Simulation summary

Q: What does DD-r2SCANH give for α-boron trioxide (space group P3121, No. 152)?
A: The calculated band gap is 11.07 eV.
In the lab, B2O3 (P3121) shows a band gap of 9.0 eV (α, hexagonal).

Task: estimate the DD-r2SCANH result for LiAlF4 (space group P21/c).
Answer: calculated band gap 14.46 eV

Task: estimate the DFT-HSE06 result for Li8O(BO3)2 (space group P-1, No. 2).
Answer: calculated band gap 6.31 eV

Q: What does DFT-r2SCAN give for K2Mn4GeS3 (space group Amm2, No. 38)?
A: The calculated band gap is 0.81 eV.

Q: What does r2SCAN+rVV10 give for Ba5Bi2O6I4 (space group C2/m, No. 12)?
A: The calculated band gap is 3.20 eV.

Q: What does DFT-HSE06 give for LaTeF (space group Pnma)?
A: The calculated band gap is 2.55 eV.

Q: What does DFT-r2SCAN give for NaMn2N3 (space group C2)?
A: The calculated band gap is 0.00 eV.

Task: estimate the DFT-HSE06 result for K2BaSnTe4 (space group I-42m).
Answer: calculated band gap 1.56 eV

Q: What does DFT-r2SCAN give for Ba2Yb(BO3)2 (space group C2/m, No. 12)?
A: The calculated band gap is 0.00 eV.

Q: What does DFT-HSE06 give for IrGe3P3 (space group Cm, No. 8)?
A: The calculated band gap is 1.73 eV.

Task: estimate the DFT-HSE06 result for Cs2BaCl4 (space group I-42d, No. 122).
Answer: calculated band gap 6.47 eV

Q: What does DFT-HSE06 give for LaPdAs (space group P63/mmc, No. 194)?
A: The calculated band gap is 0.00 eV.

Task: estimate the DFT-HSE06 result for TlBa2SbO6 (space group Fm-3m).
Answer: calculated band gap 1.12 eV

Task: estimate the DFT-r2SCAN result for LaIrSi (space group P213, No. 198).
Answer: calculated band gap 0.00 eV
As measured, it has a band gap of 0 eV (a metal, no gap).

Q: What does DFT-HSE06 give for YPtAs (space group P63/mmc, No. 194)?
A: The calculated band gap is 0.00 eV.

Task: estimate the DFT-r2SCAN result for Li2SrEuBi2 (space group P-3m1).
Answer: calculated band gap 0.22 eV

Task: estimate the DFT-HSE06 result for calcium azide (space group Fddd, No. 70).
Answer: calculated band gap 4.80 eV

Task: estimate the DFT-HSE06 result for AuInS2 (space group R-3m, No. 166).
Answer: calculated band gap 1.89 eV

Q: What does DFT-HSE06 give for alpha-RuP4 (space group P21/c)?
A: The calculated band gap is 0.00 eV.
Measurements on RuP4 (P21/c) find a band gap of 0.38 eV (r, CdP4 type, powder, 300 to 500 K, thermal gap, twice the resistivity activation energy, resistivity vs temperature).

Task: estimate the r2SCAN+D4 result for NbSiBr7 (space group P3, No. 143).
Answer: calculated band gap 0.49 eV

Task: estimate the DFT-r2SCAN result for SrCaZn2Si2 (space group P-3m1) (no spin).
Answer: calculated band gap 0.00 eV

Q: What does DFT-HSE06 give for CsY2AsS2 (space group P-3m1, No. 164)?
A: The calculated band gap is 1.27 eV.

Q: What does r2SCANh give for Rb2CuFeCl6 (space group I4/mmm, No. 139)?
A: The calculated band gap is 1.34 eV.

Task: estimate the DFT-HSE06 result for Ag2PO3 (space group P-31m).
Answer: calculated band gap 2.57 eV

Task: estimate the DFT-PBE result for half-Heusler LiAlGe.
Answer: calculated band gap 0.05 eV

Q: What does DFT-HSE06 give for K2OsO2(OH)4 (space group I4mm, No. 107)?
A: The calculated band gap is 2.10 eV.

Task: estimate the DFT-HSE06 result for NaMgBO3 (space group C2/c, No. 15).
Answer: calculated band gap 5.66 eV

Task: estimate the r2SCAN+rVV10 result for RbMn2CuAs2 (space group P4/nmm, No. 129).
Answer: calculated band gap 0.38 eV

Task: estimate the HSEsol result for Al2Te2Se (space group Imm2, No. 44).
Answer: calculated band gap 2.60 eV

Q: What does DFT-HSE06 give for potassium beryllium fluoroborate (space group R32, No. 155)?
A: The calculated band gap is 8.13 eV.
When KBe2(BO3)F2 (R32) is measured, the optical gap is 8.43 eV (UV absorption edge).

Task: estimate the DFT-HSE06 result for Sr2Bi2Te5 (space group P-3m1, No. 164).
Answer: calculated band gap 1.08 eV

Task: estimate the G0W0 with spin-orbit coupling result for KBiP2S6 (space group P21, No. 4).
Answer: calculated band gap 2.78 eV
Measurements on it find a band gap of 2.3 eV (powder, 295 K, UV-vis diffuse reflectance).